We ran DFT (PBEsol) on Nb4AsP3 [C2] (+3% uniaxial strain along [010], other dimensions held) and found that its average nearest-neighbor distance ⟨d_NN⟩ is 2.548 Å, its shortest center-to-vertex distance in the Nb coordination polyhedron is 2.538 Å and its maximum first-shell Nb–neighbour separation r_max is 2.601 Å. We ran DFT-LDA on Mo2SSe3 [P3m1] and found that its calculated E_g is 0.61 eV. We ran r²SCAN+rVV10 on ordered Ta0.5Nb0.5O2 [Cmmm] (at 3 GPa) and found that its density of states within about 0.2 eV of the Fermi energy is 0.427 states/eV per atom. In the lab, MnPd (CuAuI type, P4/mmm) shows an ordered moment of 4.4 μB (for Mn, 298 K, neutron diffraction). When B2 MnPd [Pm-3m] is calculated with BLYP (remark: not the ground state), the density of states within about 0.2 eV of the Fermi energy is 0.574 states/eV per atom, the spin polarization ratio near the Fermi energy is -54.92 % and the largest on-site spin moment is 3.914 μB. When ordered Al0.875Ga0.125P0.5As0.5 [Pmm2] is calculated with GFN1-xTB (tight binding), the Hill shear modulus is 33.61 GPa and the aggregate Young's modulus Y (VRH) is 86.66 GPa. When K2AuCuO4 [Amm2] is calculated with LDA+U (remark: doubtful: it relaxed to a cell whose proportions differ from the given one's by over 8%), the V/N is 16.9 Å³ per atom. When barium iron niobate [Fm-3m] is calculated with r2SCAN meta-GGA, the ρ is 6.453 g cm⁻³, the average nearest-neighbor distance ⟨d_NN⟩ is 2.181 Å, the lattice parameter along the a axis is 8.116 Å and the minimum distance from Fe to any other atom is 2.057 Å. When Ga2Al2B3As7 [I-4m2] (-2.4% uniaxial strain along [100]) is calculated with DFT (PBEsol), the c-axis length is 38.35 Å, the ρ is 4.860 g cm⁻³, the average nearest-neighbor distance ⟨d_NN⟩ is 2.233 Å, the shortest center-to-vertex distance in the Ga coordination polyhedron is 2.381 Å, the maximum first-shell Ga–neighbour separation r_max is 2.394 Å and the mean lateral strain ε_lat is 0.457 %. We ran DFT-LDA on InGa2AlO6 [R3] and found that its conduction-band effective mass is 0.27 mₑ. We ran r2SCAN meta-GGA on Cd4HgSe5 [I-4m2] and found that its V/N is 29.1 Å³ per atom. When GaBP2 [R3m] is calculated with PBE0@PBE, the calculated minimum direct energy gap is 2.628 eV. When ordered InSe0.75S0.25 [P3m1] is calculated with PBE+D3(BJ) (remark: without LO-TO splitting), the highest Γ-point phonon frequency is 260 1/cm. When Sr2PdHgO4 [P4/mmm] is calculated with DFT (PBEsol), the heat of formation is -1.58 eV atom⁻¹. When Co4FePt3 [I4/mmm] (+2% biaxial strain in the (001) plane) is calculated with PET-OMat-S (machine-learned potential), the V/N is 13.2 Å³ per atom. We ran HSE06@PBE on a nanosheet of ordered HfS1.5Se0.5 and found that its calculated minimum direct energy gap is 1.748 eV. When NaLiCu2Se2 [Immm] (+2% biaxial strain in the (001) plane) is calculated with PET-OMat-S+D3(BJ) (machine-learned potential), the strain energy is 1.938 meV atom⁻¹ and the ⟨σ_∥⟩ (tension positive) is 0.644 GPa. We ran DFT (PBE) on MgZnCu [Imma] (+1.2% uniaxial strain along [100]) and found that its density of states within about 0.2 eV of the Fermi energy is 0.253 states/eV per atom and its axial stress under uniaxial loading (tensile positive) is 1.701 GPa. When a nanosheet of GeInSbTe4 is calculated with LAK (remark: doubtful), the ionization potential is 5.40 eV. When PbSnS2 [P4/mmm] is calculated with PET-OMat-S (machine-learned potential), the K_0 is 56 GPa. Measurements on GaN (P63mc) find a formation enthalpy of -130 kJ/mol (a quantity whose measured values have been debated). We ran r²SCAN+D4 on rock-salt GaN [Fm-3m] and found that its heat of formation is -0.27 eV atom⁻¹. When a nanosheet of ZrSnSe2S2 is calculated with DFT (PBE), the density of states within about 0.2 eV of the Fermi energy is 0.165 states/eV per atom. When Cd2AsI [R3m] is calculated with DFT-LDA, the Hill shear modulus is 8.39 GPa, the aggregate Young's modulus Y (VRH) is 23.08 GPa, the c33 is 38.22 GPa and the c44 is 3.03 GPa. We ran PBE+D3(BJ) on a nanosheet of BiSb3Te6 (+1.5% biaxial strain in its plane) and found that its conduction band minimum below the vacuum level is 4.53 eV. We ran HSE06@PBE on cubic PZO (started as Pm-3m) and found that its calculated E_g is 3.50 eV.